First-principles data

According to PBEsol, α-alane (aluminum hydride) (-2.25% biaxial (101̄0) strain at constant perpendicular cell length) (remark: without LO-TO splitting) has a highest-frequency Γ mode without LO–TO splitting of 1962 cm⁻¹.
At the MACE-MPA-0 (machine-learned potential) level, In₂GaSb₃ (No. 119) shows a ΔEf of -0.13 eV atom⁻¹.
At the PBEsol level, ScInAl2N4 (P4/mmm) shows a K0 of 220 GPa.
According to PBEsol, AgAl (No. 187) (+2% equibiaxial strain in (0001)) has an a of 2.977 Å, a c of 4.308 Å, a ρ of 6.775 g cm⁻³, a mean nearest-neighbour (NN) spacing of 2.755 Å, a d_min(Al–first shell) of 2.755 Å and a distance from aluminum to the furthest atom in its first coordination sphere of 2.977 Å.
According to PBE, FeMn (No. 221) (at 10 GPa) has a density of states within about 0.2 eV of the Fermi energy of 1.097 states/eV per atom, an average band velocity magnitude at EF of 3.157 10⁵ m/s, a near-EF spin polarization of 52.51 % and a largest single-site spin moment (m_max) of 1.603 μB.
According to PBE, ilmenite-type ZnSnO3 (R-3) has a ΔE relative to Cm of -122.5 meV/atom.
At the PBEsol level, ordered In₀.₇₅Ga₀.₂₅As₀.₂₅Sb₀.₇₅ (No. 8) (uniaxial ε_[100] = +1.5%, ε⊥ = 0) shows a mean nearest-neighbour (NN) spacing of 2.663 Å, a d_min(In–first shell) of 2.664 Å and a distance from indium to the furthest atom in its first coordination sphere of 2.853 Å.
At the PBEsol level, an isolated sheet of manganese phosphorus trisulfide (keeping the MnPSe₃ lattice) shows a largest single-site spin moment (m_max) of 4.201 μB.
At the PBE level, ordered Sn₀.₁Ge₀.₇Si₀.₂ (No. 160) (+2.25% equibiaxial strain in (0001)) shows a strain energy of 9.774 meV/atom and an average of the two in-plane principal stresses (tension taken as positive) of 2.914 GPa.
At the rev-vdW-DF2 level, MnNiP₂S₆ (No. 5) shows a d_min(S–first shell) of 2.046 Å and a distance from sulfur to the furthest atom in its first coordination sphere of 2.049 Å.
According to PBE, Bi₂RuFeO₆ (No. 146) (-1.2% equibiaxial strain in (0001)) (remark: not the ground state; doubtful) has a near-EF spin polarization of 38.56 % and a strain energy of 2.499 meV/atom.
At the r2SCAN+D3(BJ) level, bismuth monoiodide (No. 216) shows a volume per atom of 51.8 Å³/atom. As measured, BiI (C2/m) has a volume of 39.31 Å³/atom (diffraction).
At the r2SCAN level, trigonal selenium shows an arithmetic mean of the Voigt and Reuss shear moduli of 7.74 GPa, a VRH Young's modulus of 19.66 GPa, a C11 of 13.47 GPa, a C12 of 5.41 GPa and a C13 of 13.83 GPa. Experimentally, it has a shear modulus of 9.2 GPa (hexagonal, 300 K, Voigt-Reuss-Hill average of measured single-crystal constants), a Young's modulus of 24 GPa, a C11 of 18.7 GPa (hexagonal, single crystal, 300 K), a C12 of 7.1 GPa (hexagonal, single crystal, 300 K) and a C13 of 26.2 GPa (hexagonal, single crystal, 300 K).
According to LDA, Co₇Si₄ (No. 187) (spin-polarized, FM) (remark: doubtful: it includes the strain energy of another functional's geometry) has a ΔEf of -0.47 eV atom⁻¹.
According to PBEsol, ordered CaSe₀.₅Te₀.₅ (No. 160) (remark: without LO-TO splitting) has a highest-frequency Γ mode without LO–TO splitting of 222 cm⁻¹.
According to PET-OMAD-S (machine-learned potential), Mg₃Cu₃P₄ (No. 215) has a lowest zone-centre optic mode frequency (negative when imaginary) of -29.08 cm⁻¹.